compound; space group; case; theory; remark; result; experimental value
Mg2Cu3Si-type Co3Mn2Ge; -; -; WC; -; "density of states within about 0.4 eV of the Fermi energy 1.079 states/eV per atom; spin polarization near the Fermi level -48.82 %; largest local magnetic moment (spin contribution) 3.412 μ_B"; -
AlB2-type ZrB2; P6/mmm; uniaxial strain ε = -1% along [0001]; DFT-HSE06; -; "density of states within about 0.2 eV of the Fermi energy 0.083 states/eV per atom; strain energy per atom 1.368 meV/atom; applied uniaxial stress (σ > 0 for tension) -4.358 GPa"; -
ordered Sr5N2Se0.5S1.5; P1; -1% (010) biaxial strain; r²SCAN+D3(BJ); -; "hole effective mass mh* harmonically averaged over directions 1.883 m₀; strain energy per atom 1.709 meV/atom; ⟨σ∥⟩ (tension positive) -1.107 GPa"; -
NbSi; F-43m; -; rSCAN; doubtful: it includes the strain energy of another functional's geometry; ΔHf 0.87 eV per atom; -
Hg2SnMg2Se5; R3m; -; MACE-MPA-0 (machine-learned potential); -; ΔHf -0.59 eV per atom; -
BiLaMg2O6; R3; -; mBJ; -; calculated band gap 2.59 eV; -
AgZr2; Cmmm; -; DFT (LDA); -; calculated band gap 0.00 eV; -
BN; F-43m; -; PBE0; -; calculated band gap 6.61 eV; band gap = 6.36 eV (zinc blende, 8 K, luminescence excitation spectroscopy)
ordered Hf0.5Zr0.25Ti0.25N; C2/m; -3% (100) biaxial strain; DFT-r2SCAN; -; cell volume per atom 10.8 A^3/atom; -
MoTaS2Se2; R3m; -; HSE06+D3(BJ); -; density of states within about 0.2 eV of the Fermi energy 0.290 states/eV per atom; -
alpha-CF4; C2/c; +0.5% biaxial strain in the (001) plane; rVV10; -; "strain energy per atom 0.034 meV/atom; ⟨σ∥⟩ (tension positive) 0.089 GPa"; -
Mg4SeSTe2; P1; -; GW (G₀W₀@HSE06); -; calculated band gap 3.47 eV; -
ScRh4In3; R-3m; -; DFT-r2SCAN; -; ΔHf -0.73 eV per atom; -
Al4Co2RhRu; I4/mmm; -0.75% (001) biaxial strain; DFT-r2SCAN; -; "density of states within about 0.2 eV of the Fermi energy 0.239 states/eV per atom; strain energy per atom 1.811 meV/atom; ⟨σ∥⟩ (tension positive) -3.160 GPa"; -
ScLaSrO4; I4mm; -; DFT-HSE06; doubtful: it includes the strain energy of another functional's geometry; ΔHf -3.42 eV per atom; -
zinc-blende MgTe; -; at 3 GPa; DFT-HSE06; -; calculated band gap 3.46 eV; MgTe (F-43m) at ambient pressure: band gap = 3.6 eV
C22H14N2; P21/c; at 2 GPa; optB86b-vdW; -; calculated band gap 2.05 eV; -
PtCoF6; P-31c; -; DFT-HSE06; doubtful; electron effective mass 1.79 m₀; -
Zn2Ni9Fe; P4/mmm; -2% (001) biaxial strain; GAM; -; "density of states within about 0.4 eV of the Fermi energy 0.998 states/eV per atom; spin polarization near the Fermi level -56.22 %; largest local magnetic moment (spin contribution) 2.979 μ_B"; -
PtMnSe4; C2/m; -; PBEsol+SOC; -; magnetic moment 0.49 μB per atom; -
β-InSe; -; -1% (0001) biaxial strain; PBEsol+D3; -; calculated lowest direct bandgap 0.544 eV; unstrained InSe (P63/mmc): band gap = 1.28 eV
Ir3FeTa2; Cmmm; -; TM; doubtful: it includes the strain energy of another functional's geometry; ΔHf -0.53 eV per atom; -
FeCo3Ge; Cmcm; at 4 GPa; r²SCAN+rVV10; -; magnetic moment 1.49 μB per atom; -
FeGeAl; I4mm; -; DFT-PBEsol; -; cell volume per atom 12.9 A^3/atom; -